DFT results

Calculations on CsVSe2 (P-1) with r2SCAN+rVV10 yield a V/N of 33.0 Å³ per atom.
With r2SCAN+U, we obtain for Li5Al2Mo3O10 (Cmc21) a max. atomic moment of 1.60 Bohr magnetons, a spontaneous magnetization of 0.00 T and an energy by which FM order is favored over the best competing order of -516 meV per magnetic atom.
With HSE06, we obtain for CsHgOF (Cmc21) a computed direct band gap of 3.86 eV, a volumetric mass density of 5.22 g/cc and an energy relative to the most stable decomposition products of 45 meV per atom.
With r2SCAN+rVV10, we obtain for RbScF4 (Cmcm) a computed direct band gap of 6.92 eV.
Calculations on SrLaO2I (Cmcm) with PBE yield a computed direct band gap of 3.42 eV.
Calculations on Li2LaPd2 (I4/mmm) with r2SCAN+rVV10 yield a volumetric mass density of 6.29 g/cc, an energy relative to the most stable decomposition products of 3 meV per atom, a cohesive energy of the solid of 3.79 eV/atom and an electronic density of states at the Fermi level N(E_F) of 0.34 per eV per atom.
Calculations on Fe2Ga3 (P4/m) with r2SCAN yield a V/N of 13.2 Å³ per atom.
Calculations on CuCl2 (Pnnm) with r2SCAN+rVV10 (remark: the magnetic order is undecided) yield a max. atomic moment of 0.58 Bohr magnetons. When CuCl2 (C2/m) is measured, the ordered moment is 0.5 μB (for Cu, at 2 K, by neutron diffraction, on a powder).
With r2SCAN, we obtain for NaCu2CmF8 (I422) an enthalpy of formation of -2.85 eV/atom.
With PBE, we obtain for SiO2 (Fdd2) a total magnetic moment per atom of 0.00 μB per atom.
Calculations on CrWF6 (I4/m) with r2SCAN+U yield a V/N of 14.7 Å³ per atom.
Calculations on Ba2MnO3 (P-1) (double counting: following, kelvin: 600) with PBEsol+DMFT at 600 K yield a share of the density of states projected onto magnetic ions at the poorer gap edge in dynamical mean-field theory (0 if there is no gap or a wide band sets it) of 26 %.
With the learned potential PET-OMATPES, at its own relaxed structure and not DFT's, we obtain for Na2MnN (P4/nmm) a MLIP-relaxed volume of 22.77 Å³ per atom, a formation energy from a machine learning potential at its own optimized geometries of -0.181 eV/atom and a ML-potential decomposition energy (negative if stable, all structures relaxed with the same potential) of 116 meV per atom.
Calculations on LiNi2Al3 (P-3m1) with PBE yield an enthalpy of formation of -0.53 eV/atom.
With r2SCAN, we obtain for Ba2UO2(PO4)2 (C2/m) a total magnetic moment per atom of 0.00 μB per atom.
Calculations on BaSrF4 (P4/mmm) with r2SCAN yield an incompressibility of 67 GPa.
Calculations on Cs2AgBSe4 (Pc) with r2SCAN+rVV10 yield a volumetric mass density of 4.72 g/cc and a cohesive energy of the solid of 3.43 eV/atom.
Calculations on NbW8Cr (R3m) with r2SCAN yield a volumetric mass density of 17.10 g/cc, an energy relative to the most stable decomposition products of 56 meV per atom, a cohesive energy of the solid of 7.33 eV/atom and an electronic density of states at the Fermi level N(E_F) of 0.40 per eV per atom.
Calculations on Gd2Sb (I4/mmm) with PBE yield a max. atomic moment of 7.35 Bohr magnetons, a spontaneous magnetization of 2.03 T, a magnitude of the spin polarization at the Fermi level of 41 % and an energy by which FM order is favored over the best competing order of 13 meV per magnetic atom.
With HSE06, we obtain for LiCaYF6 (P-3) a computed direct band gap of 10.48 eV.
Calculations on MgBeH3F7 (P3) with r2SCAN+rVV10 yield a V/N of 10.1 Å³ per atom.
Calculations on Y2MnCo3 (P63/mmc) with r2SCAN yield a volumetric mass density of 6.90 g/cc, a cohesive energy of the solid of 4.35 eV/atom and an electronic density of states at the Fermi level N(E_F) of 0.71 per eV per atom.
Calculations on Y2ScGe2 (P4/mbm) with r2SCAN yield a max. atomic moment of 0.16 Bohr magnetons, a spontaneous magnetization of 0.06 T, a magnitude of the spin polarization at the Fermi level of 1 % and an energy by which FM order is favored over the best competing order of 5 meV per magnetic atom.
Calculations on KMoF4 (Cmcm) with r2SCAN+U yield a computed direct band gap of 4.01 eV.